First-principles data

DFT-LDA predicts that Ti₃W₂VN₆ [#38] (under 6 GPa) has a density of states within about 0.4 eV of the Fermi level of 0.401 states/eV per atom.
GGA-PBE gives silver aluminum telluride (AgAlTe₂) [#122] (+2.25% isotropic strain within the (001) plane) (remark: doubtful) a mean electronic relative permittivity of 8.829 and a long-wavelength refractive index (mean over directions) of 2.971.
PET-OMat-S (machine-learned potential) gives Hf2TiNiSi8 [Pm] (+1.5% biaxial strain in the (001) plane) a volume of 15.6 Å³/atom.
B3LYP gives aluminum vanadate (AlVO₄) [#88] a calculated smallest direct gap of 3.776 eV.
rev-vdW-DF2 gives Ge₃Cl₈ [#14] (+1.6% uniaxial deformation along [010], cell otherwise fixed) a calculated band gap of 1.51 eV.
HSE06@PBE gives Sn3GeSi2N8 [Imm2] a calculated smallest direct gap of 2.054 eV.
HSE06@PBE predicts that BaPbZr₂O₆ [#8] has a calculated band gap of 5.06 eV.
PET-MAD-S 1.6 (machine-learned potential) gives In3NAsSb [P3m1] a volume of 25.5 Å³/atom.
GGA-PBEsol predicts that In₆WO₁₂ [#148] (-0.75% isotropic strain within the (0001) plane) has a volume of 12.2 Å³/atom. In the lab, unstrained In6WO12 (R-3) shows a volume of 12.19 Å³/atom (diffraction).
SCAN predicts that MoTaS₃Se [#187] (remark: doubtful: the average over energy may be far from the value at the Fermi level itself, and can even change the other way) has a density of states within about 0.4 eV of the Fermi level of 0.323 states/eV per atom.
MACE-MPA-0 (machine-learned potential) gives MgCuP [#62] a shear modulus (Hill average) of 43.76 GPa, a Young's modulus (Hill average) of 114.4 GPa, a Poisson's ratio (Hill average) of 0.307, a longitudinal speed of sound in a polycrystal of 5.996 km/s, a transverse speed of sound in a polycrystal of 3.165 km/s and an elastic Debye temperature of 426.6 K.
PET-OMat-S (machine-learned potential) predicts that ScZrIr4 [F-43m] has a volume of 17.0 Å³/atom.
EAM (force field) predicts that TaW [#65] has a volume of 16.8 Å³/atom.
GGA-PBE predicts that InGaSb2 [P3m1] (-3% uniaxial strain along [11-20]) has a volume of 33.0 Å³/atom.
LDA (VWN) predicts that ScCoSi [#62] has a density of states within about 0.4 eV of the Fermi level of 0.601 states/eV per atom.
SevenNet-l3i5 (machine-learned potential) gives Zr6AlSb [C2/m] a volume of 22.0 Å³/atom.
GGA-PBEsol gives B₄N₃P [#215] an elastic constant C44 of 306.0 GPa, a Poisson's ratio (Hill average) of 0.147, a Vickers hardness (empirical estimate) of 40.21 GPa, a longitudinal speed of sound in a polycrystal of 13.93 km/s, a transverse speed of sound in a polycrystal of 8.957 km/s and an elastic Debye temperature of 1512 K.
MACE-MPA-0 (machine-learned potential) gives SrPbRu₂O₆ [#51] (Pmma ordering, 33% unlike pairs) an energy relative to the Imm2 order of -10.44 meV/atom.
rigid-ion Morse (force field) predicts that pyrochlore gadolinium stannate ((001)-plane biaxial strain: -4.5%, cell clamped out of plane) has an energy relative to the unstrained cell of 69.27 meV/atom and a mean in-plane stress, positive in tension of -20.46 GPa.
r²SCAN predicts that Mn₂CoPt [#123] has a volume of 13.3 Å³/atom.
r2SCAN+rVV10 gives BiAlO₃ [#194] a calculated smallest direct gap of 1.960 eV.
GGA-PBEsol gives Nd2O2Se [P-3m1] a largest spin moment on one atom of 2.835 μB.
DFT-LDA gives GeSi₂O₆ [#21] an electron effective mass of 0.55 m_e.
GGA-PBEsol gives lanthanum yttrium oxide (LaYO₃) [#156] (-0.75% uniaxial deformation along [0001]) (remark: without LO-TO splitting) a highest zone-center phonon of 496 cm-1.
optB88-vdW gives Li₃NbS₄ [#215] ((001)-plane biaxial strain: +2.25%, cell clamped out of plane) a calculated smallest direct gap of 2.984 eV.
PBE0@PBE predicts that HgZnS₂ [#156] has a calculated band gap of 1.91 eV.
GGA-PBE predicts that theta-TaN [P-6m2] (+3% biaxial strain in the (0001) plane) has a lattice constant a of 3.041 Å, a lattice constant c of 2.872 Å, a density of 14.08 g/cm³, a mean distance to the nearest neighbour of 2.268 Å, a shortest distance from Ta to its first shell of neighbours of 2.268 Å and a longest distance from Ta to its first shell of neighbours of 2.268 Å. Experiment gives unstrained TaN (P-6m2) a = 2.934, c = 2.883 Å (powder XRD refinement). Experiment gives unstrained TaN (phase not stated) a density of 13.8 g/cm³ (given as specific gravity).
GGA-PBEsol predicts that Pb₃Zr₂O₇ [#139] (under 3 GPa) has a volume of 14.6 Å³/atom.
GGA-PBEsol gives Li2Fe2PAs [P4mm] (+2% biaxial strain in the (110) plane) a strain normal to the (110) plane of -0.621 %.
PET-MAD-S 1.6+D3(BJ) (machine-learned potential) predicts that GaAl₄As₅ [#8] has a shear modulus (Hill average) of 40.09 GPa, a Young's modulus (Hill average) of 100.9 GPa, a Poisson's ratio (Hill average) of 0.258, a Vickers hardness (empirical estimate) of 6.054 GPa, a longitudinal speed of sound in a polycrystal of 5.500 km/s and a transverse speed of sound in a polycrystal of 3.140 km/s.
GGA-PBE gives Al₃P₂As [#156] (+1% uniaxial deformation along [0001]) a calculated smallest direct gap of 1.831 eV.
r²SCAN gives a nanosheet of MoSTe (-2% uniaxial strain along the shortest lattice vector) (remark: doubtful) an electron affinity of 4.90 eV.